gamma-brass Au₅Cd₈, neutral missing Au atom (v_Au) (12-fold site), 26-atom supercell / PBE (remark: doubtful) / DOS near EF (about ±0.4 eV) 0.298 states/eV per atom
Na2Sr2CS [P-6], neutral C interstitial, 36-atom cell, from the pure elements / PBE (remark: doubtful: it includes the strain energy of another functional's geometry) / formation energy -0.7 eV
AlB₃N₄, nanosheet / PBE+D3(BJ) (remark: doubtful: it includes the strain energy of another functional's geometry) / mixing enthalpy ΔH_mix with respect to BN and AlN in the same 2D structure 266.8 meV per atom
GaSe, neutral Ga-on-Se antisite in a sheet, 36-atom cell / LDA / net μ_spin per cell 0.996 Bohr magnetons / maximum local spin moment 0.263 Bohr magnetons
β-ZnP2 [P21/c], (001) surface, 3.7 Å film / HSE06@PBE / calculated band gap 1.5 eV [observed: bulk ZnP2 (black modification (type 2), P21/c): band gap = 1.6 eV (single crystal, 2 K, from D exciton series, E perpendicular to c)]
L12 PtNi3 [Pm-3m], (111) surface, 10.6 Å film / LDA (remark: doubtful) / DOS near EF (about ±0.2 eV) 1.901 states/eV per atom
Nb₂CN [No. 25] / AM05 / DOS near EF (about ±0.4 eV) 0.508 states/eV per atom
RuCoNiAl [F-43m], neutral Ni-on-Co antisite, 32-atom cell, from the pure elements / PBEsol / formation energy -0.3 eV
Ti₃NbCN₃ [No. 160], neutral missing Ti atom (v_Ti) (site 1 of 3), 32-atom supercell, referenced to the pure elements / PBE / formation energy 3.2 eV
Fe2SeTe [P-6m2], (11-20) surface, 6.0 Å film / PBE / DOS near EF (about ±0.2 eV) 0.876 states/eV per atom / near-EF spin polarization -17.01 % / maximum local spin moment 2.459 Bohr magnetons
α-MnSO₄ / PBE / ΔHf -1.4 eV per atom [observed: formation enthalpy = -1065.2 kJ/mol (orthorhombic)]
GaAl2P3 [P3m1], (11-20) surface, 9.6 Å film / PBEsol / EA 4.7 eV
PtTe(112̄0) surface [No. 166], 5.9 Å thick film / PBE / work function 4.6 eV
beta1-NiZn / LDA / volume 11 Å3/atom [observed: volume = 12.19 Å³/atom (diffraction)]
3R graphite (C), neutral H in an interstitial position (Hᵢ), 32-atom supercell at -0.75% (0001) epitaxial strain / rev-vdW-DF2 (remark: doubtful) / net μ_spin per cell 0.407 Bohr magnetons / maximum local spin moment 0.031 Bohr magnetons
Sb4Se3Te3 [P-1], Br substituting for Se (3-fold site), 1 in 9 / PBE / substitution energy E_sub -0.2 eV